At the DFT-r2SCAN level, LiBeAs in P4/nmm shows an average volume per atom of 14.5 Å^3/atom. In the lab, it shows a volume of 14.57 Å³/atom (diffraction). At the DFT-r2SCAN level, half-Heusler MgCuSb in F-43m shows an average volume per atom of 19.7 Å^3/atom. Experimentally, it has a volume of 19.55 Å³/atom (diffraction). According to r2SCAN+U, Cu3MgV4O14 in P1 has an average volume per atom of 13.4 Å^3/atom. According to HSE06+D3, Cu2Ga2Te3Se in C2 has an average volume per atom of 24.9 Å^3/atom. According to DFT-r2SCAN, CoNiAs4 in P2/m has an average volume per atom of 15.8 Å^3/atom. At the DFT-r2SCAN level, magnesite (MgCO3) in R-3c shows an average volume per atom of 9.3 Å^3/atom. In the lab, it shows a volume of 9.32 Å³/atom (diffraction). According to DFT-r2SCAN, Mn2FeSbO6 in P21/c has an average volume per atom of 10.7 Å^3/atom. At the DFT-r2SCAN level, Th5PSe4 in I4/mmm shows an average volume per atom of 26.0 Å^3/atom. At the DFT-r2SCAN level, Ti2NbSi in P42/n shows an average volume per atom of 16.4 Å^3/atom. According to DFT-HSE06, InAlSb2 in P-4m2 has an average volume per atom of 32.0 Å^3/atom. According to DFT-r2SCAN, Li4(OH)3Br in P21/m has an average volume per atom of 11.9 Å^3/atom. Experimentally, it has a volume of 12.19 Å³/atom (diffraction). At the DFT-r2SCAN level, MgGa2SnN4 in Pmn21 shows an average volume per atom of 12.6 Å^3/atom. At the DFT-r2SCAN level, ScAu15 in Im-3m shows an average volume per atom of 17.6 Å^3/atom. At the PBE0 level, TiV2O4 in Fd-3m shows an average volume per atom of 10.9 Å^3/atom. At the DFT-r2SCAN level, NbVCr in Imma shows an average volume per atom of 14.4 Å^3/atom. At the r2SCAN+rVV10 level, β-K2Te2 shows an average volume per atom of 40.6 Å^3/atom. Experiment gives it a volume of 42.70 Å³/atom (diffraction). At the DFT-r2SCAN level, LuCoGa5 in P4/mmm shows an average volume per atom of 16.4 Å^3/atom. According to DFT-r2SCAN, GeSiS4 in I-4 has an average volume per atom of 23.4 Å^3/atom. According to DFT-r2SCAN, ZnGa2GeAs4 in I-42m has an average volume per atom of 22.6 Å^3/atom. According to r2SCAN+rVV10, Sr3SiO5 in P4/ncc (no spin) has an average volume per atom of 14.2 Å^3/atom. In the lab, Sr3SiO5 (P4/ncc) shows a volume of 14.45 Å³/atom (diffraction). According to DFT-r2SCAN, Nb2InC MAX phase in P63/mmc has an average volume per atom of 15.8 Å^3/atom. At the DFT-r2SCAN level, Nb7Ru6B8 in P6/m shows an average volume per atom of 11.7 Å^3/atom. At the DFT-r2SCAN level, Nd3RuO7 in Amm2 shows an average volume per atom of 14.0 Å^3/atom. According to DFT-r2SCAN, Nb3N2 in R-3c has an average volume per atom of 12.4 Å^3/atom.